Simulation summary

Q: What does GFN1-xTB (tight binding) give for GaAl4PAs4 (Imm2)?
A: The V/N is 21.9 Å^3/atom.

Task: estimate the HSE result for CaLaCu (Cmcm).
Answer: V/N 31.6 Å^3/atom

As measured, unstrained InBi (P4/nmm) has a volume of 29.88 Å³/atom (diffraction).
Q: What does GGA-PBEsol give for InBi (P4/nmm) (+1.6% biaxial strain in the (001) plane)?
A: The V/N is 29.4 Å^3/atom.

Q: What does GGA-PBEsol give for Ti2WAl3 (P2/m)?
A: The V/N is 15.4 Å^3/atom.